First-principles data

orthorhombic MgGe<sub>2</sub>Se<sub>5</sub> (space group No. 20) was studied in r²SCAN+rVV10, where its calculated E<sub>gap</sub> equals 1.9 eV.
tetragonal GaF (space group No. 129) (spin-unpolarized) was studied in hybrid DFT (HSE06), where its calculated E<sub>gap</sub> equals 1.4 eV.
A (110)-oriented surface of tetragonal CuAl<sub>2</sub>O<sub>4</sub> (space group No. 141) was studied in DFT (r2SCAN) (remark: may be polar), where its surface energy per unit area equals 1.6 J/m2.
Within DFT (r2SCAN), tetragonal PdPt<sub>9</sub> (space group No. 83) (remark: the magnetic order is undecided) is found to have a magnetization M of 0.3 μ_B/atom.
Within DFT-PBEsol, a (213)-oriented surface of tetragonal Fe<sub>4</sub>CoB<sub>3</sub> (space group No. 140) is found to have a surface energy per unit area of 2.9 J/m2.
Within r²SCAN+U, hexagonal FeInO<sub>3</sub> (space group No. 194) is found to have a B<sub>0</sub> of 187 GPa.
Within r²SCAN+rVV10, a (100)-oriented surface of monoclinic BiMo<sub>2</sub>O<sub>7</sub>(O<sub>3</sub>) (space group No. 11) is found to have a surface energy per unit area of 0.3 J/m2.
Within r²SCAN+rVV10, trigonal Bi<sub>2</sub>SbTe<sub>5</sub> (space group No. 164) is found to have a ΔH<sub>f</sub> of -0.2 eV per atom.
Within DFT (r2SCAN), monoclinic CuTaO<sub>3</sub> (space group No. 12) is found to have a crystal density of 6.45 g cm⁻³, a signed distance to the hull of all other phases (positive above) of 92 meV atom⁻¹ and a cohesive energy of 6.30 eV per atom.
hohmannite (Fe<sub>2</sub>O(SO<sub>4</sub>)<sub>2</sub>·8H<sub>2</sub>O) (space group No. 2) was studied in r²SCAN+U+rVV10, where its B<sub>0</sub> equals 35 GPa.
orthorhombic FeScTaO<sub>5</sub> (space group No. 36) was studied in r²SCAN+U, where its ΔH<sub>f</sub> equals -3.0 eV per atom.
hexagonal TaCr<sub>2</sub>AlC<sub>2</sub> (space group No. 194) was studied in DFT-PBEsol, where its volume equals 11 Å^3/atom.
Within DFT-PBEsol, orthorhombic FeCo<sub>2</sub>Os (space group No. 63) is found to have a calculated E<sub>gap</sub> of 0.0 eV.
Within DFT (r2SCAN), hexagonal Zr<sub>2</sub>Re<sub>3</sub>Zn (space group No. 194) is found to have a crystal density of 13.12 g cm⁻³, a cohesive energy of 6.31 eV per atom and a DOS at the Fermi level of 0.49 per eV per atom.
Within r²SCAN+U, hexagonal LiAlMo<sub>4</sub>O<sub>8</sub> (space group No. 186) is found to have a crystal density of 5.75 g cm⁻³ and a signed distance to the hull of all other phases (positive above) of 28 meV atom⁻¹.
Within DFT (r2SCAN), Ni2GeO4 (space group Fd-3m) is found to have a volume of 10 Å^3/atom.
Within hybrid DFT (HSE06), rhombohedral Ir<sub>2</sub>AgZn<sub>6</sub>Al (space group No. 166) is found to have a calculated E<sub>gap</sub> of 0.0 eV.
Within DFT (r2SCAN), hexagonal WBeB (space group No. 194) is found to have a B<sub>0</sub> of 287 GPa.
Within r²SCAN+rVV10, monoclinic RuNb<sub>2</sub>O<sub>7</sub> (space group No. 12) is found to have a maximum local magnetic moment of 0.93 μB, a magnetization of 0.00 T, an abs((N_↑ − N_↓)/(N_↑ + N_↓)) at E<sub>F</sub> of 0.00 % and an energy change from FM to the most stable non-FM ordering of -82 meV per magnetic atom.
Within r²SCAN+rVV10, monoclinic ZnGeSiO<sub>5</sub> (space group No. 4) is found to have a volume of 13 Å^3/atom.
Within DFT (r2SCAN), a (01-12)-oriented surface of trigonal MnGaPo<sub>2</sub> (space group No. 164) (spin-unpolarized) (remark: perhaps lowered by a distortion) is found to have a surface energy per unit area of 0.6 J/m2.
Within hybrid DFT (HSE06), Sc2Zr4O8Se2S (space group P3m1) is found to have a calculated minimum vertical gap between the valence and conduction bands of 2.21 eV and a calculated band gap including spin-orbit coupling of 1.69 eV.
Within DFT (r2SCAN), monoclinic AgAl<sub>3</sub>O<sub>5</sub> (space group No. 8) is found to have a crystal density of 4.93 g cm⁻³, a signed distance to the hull of all other phases (positive above) of 47 meV atom⁻¹ and a cohesive energy of 5.85 eV per atom.
monoclinic Ba<sub>2</sub>Mn(OH)<sub>6</sub> (space group No. 14) was studied in the RPA on the volume (on r²SCAN's orbitals), where its RPA equilibrium volume equals 10.99 Å^3/atom. In the lab, it shows a volume of 11.10 Å³/atom (298 K, diffraction).
orthorhombic Sc<sub>2</sub>CoP (space group No. 38) was studied in DFT (r2SCAN), where its maximum local magnetic moment equals 1.23 μB, its magnetization equals 0.00 T, its abs((N_↑ − N_↓)/(N_↑ + N_↓)) at E<sub>F</sub> equals 0.00 % and its energy change from FM to the most stable non-FM ordering equals -16 meV per magnetic atom.
cubic BaFe<sub>6</sub>O<sub>10</sub> (space group No. 202) was studied in r²SCAN+U, where its magnetization M equals 0.0 μ_B/atom.
tetragonal Ge<sub>2</sub>SiO<sub>6</sub> (space group No. 136) was studied in DFT (r2SCAN), where its B<sub>0</sub> equals 271 GPa.
orthorhombic PoTeSe (space group No. 31) was studied in HSE06 with spin-orbit coupling, where its difference between the direct and fundamental band gaps (HSE06+SOC) equals 0.10 eV, its spin–orbit lowering of the HSE06 gap E<sub>g</sub> equals 0.09 eV and its HSE06 band gap without SOC equals 1.08 eV.
Within r²SCAN+U, LiV2O4 (space group Fd-3m) is found to have a ΔH<sub>f</sub> of -2.5 eV per atom.
monoclinic CaAgCoF<sub>6</sub> (space group No. 14) was studied in r²SCAN+U, where its crystal density equals 4.36 g cm⁻³ and its signed distance to the hull of all other phases (positive above) equals 23 meV atom⁻¹.
hexagonal Sc<sub>11</sub>ZrCo<sub>7</sub>B<sub>16</sub> (space group No. 191) was studied in DFT (r2SCAN) (remark: the magnetic order is undecided), where its magnetization M equals 0.3 μ_B/atom.
tetragonal Ca<sub>2</sub>LuY<sub>2</sub>Co<sub>5</sub>C<sub>5</sub> (space group No. 131) was studied in DFT (r2SCAN), where its magnetization M equals 0.0 μ_B/atom.